## ordered Hf0.5Ti0.5NCl [P2_1/m]
r2SCAN+rVV10 results
formation energy per atom: -2.01 eV atom⁻¹

## Sn2OF2 [C2/m]
r2SCAN+rVV10 results
atomic volume: 18.0 A^3/atom
measured: volume = 18.87 Å³/atom (diffraction)